Compound, Symmetry, Case, Functional, Remark, Result, expt.
TiAl3-type TaGa3, -, (001) in-plane biaxial strain of +2.4%, DFT (PBEsol), -, resistivity from phonons at 300 K (in the basal plane) 37.31 μΩ cm; resistivity from phonons at 300 K (along c) 45.03 μΩ cm; electron-phonon coupling constant λ 0.256; electrons' mean free path at 300 K 10.64 nm, -
3R-CaSi2, R-3m, -, DFT (PBEsol), -, resistivity from phonons at 300 K (in the basal plane) 40.15 μΩ cm; resistivity from phonons at 300 K (along c) 27.64 μΩ cm; electron-phonon coupling constant λ 0.166; electrons' mean free path at 300 K 13.28 nm, "resistivity = 33.2 μΩ cm (3-layer polytype, polycrystal, 273 K)"
gamma-ZrH, -, -, DFT (PBEsol), -, resistivity from phonons at 300 K (in the basal plane) 34.86 μΩ cm; resistivity from phonons at 300 K (along c) 17.07 μΩ cm; electron-phonon coupling constant λ 0.378; electrons' mean free path at 300 K 5.196 nm, -
α-TiAu, -, -, DFT (PBEsol), -, resistivity from phonons at 300 K (in the basal plane) 12.49 μΩ cm; resistivity from phonons at 300 K (along c) 29.81 μΩ cm; electron-phonon coupling constant λ 0.229; electrons' mean free path at 300 K 9.134 nm, -
NbSiC2, P3m1, -, r2SCAN meta-GGA, doubtful, resistivity from phonons at 300 K (in the basal plane) 155.2 μΩ cm; resistivity from phonons at 300 K (along c) 124.8 μΩ cm; electron-phonon coupling constant λ 2.225; electrons' mean free path at 300 K 0.982 nm, -
silver subfluoride (Ag2F), P-3m1, -, DFT (PBEsol), -, resistivity from phonons at 300 K (in the basal plane) 10.24 μΩ cm; resistivity from phonons at 300 K (along c) 55.22 μΩ cm; electron-phonon coupling constant λ 0.272; electrons' mean free path at 300 K 16.74 nm, "resistivity = 90.9 μΩ cm (in the basal plane, 295 K, conductivity, along metallic layers)"
nickeline (NiAs), P63/mmc, (0001) in-plane biaxial strain of +1%, DFT (PBEsol), -, resistivity from phonons at 300 K (in the basal plane) 17.52 μΩ cm; resistivity from phonons at 300 K (along c) 19.38 μΩ cm; electron-phonon coupling constant λ 0.601; electrons' mean free path at 300 K 4.960 nm, "unstrained NiAs (P63/mmc): resistivity = 34 μΩ cm (powder, 300 K, four-lead)"
dhcp Ag, -, -, r2SCAN meta-GGA, -, resistivity from phonons at 300 K (in the basal plane) 1.970 μΩ cm; resistivity from phonons at 300 K (along c) 1.883 μΩ cm; electron-phonon coupling constant λ 0.151; electrons' mean free path at 300 K 45.63 nm, "Ag (Fm-3m): resistivity = 1.6 μΩ cm (bulk), electron–phonon coupling constant = 0.1 (point-contact (transport-like) lambda, free-electron model, point-contact spectroscopy); Ag (fcc, Fm-3m): resistivity = 1.6 μΩ cm (293 K)"
fluorite-type AuGa2, -, "(001) biaxial strain, ε∥ = +3%, ε⊥ = 0", r2SCAN meta-GGA, -, resistivity from phonons at 300 K (in the basal plane) 11.65 μΩ cm; resistivity from phonons at 300 K (along c) 12.55 μΩ cm; electron-phonon coupling constant λ 0.641; electrons' mean free path at 300 K 9.250 nm, "unstrained AuGa2 (Fm-3m): resistivity = 12.9 μΩ cm (293 K, quoted from Jan and Pearson); unstrained AuGa2 (fluorite, Fm-3m): electron–phonon coupling constant = 0.442 (single crystal, by McMillan's formula, from measured Tc, assuming mu* = 0.1)"
γ-MoC, P-6m2, under 10 GPa, DFT (PBEsol), -, resistivity from phonons at 300 K (in the basal plane) 6.510 μΩ cm; resistivity from phonons at 300 K (along c) 7.604 μΩ cm; electron-phonon coupling constant λ 0.169; electrons' mean free path at 300 K 25.31 nm, "MoC (phase not stated) at ambient pressure: resistivity = 49 μΩ cm (293 K), electron–phonon coupling constant = 0.67"
TaGeSi, P4/nmm, on the lattice of WGeSi, DFT (PBEsol), -, resistivity from phonons at 300 K (in the basal plane) 7.718 μΩ cm; resistivity from phonons at 300 K (along c) 10.14 μΩ cm; electron-phonon coupling constant λ 0.244; electrons' mean free path at 300 K 15.60 nm, unstrained TaGeSi (P6222): resistivity = 60 μΩ cm (298 K)
HfNbN2, P-6m2, in the HfWN2 lattice, r2SCAN meta-GGA, doubtful, resistivity from phonons at 300 K (in the basal plane) 29.53 μΩ cm; electrons' mean free path at 300 K 4.189 nm, -